DFT results

formula  case  observed  theory  electron affinity [eV]
sphalerite (ZnS)  (110) face, 3.9 Å slab  electron affinity = 3.8 eV ((110) face, photoemission ionisation energy minus band gap)  HSE06@PBE  2.94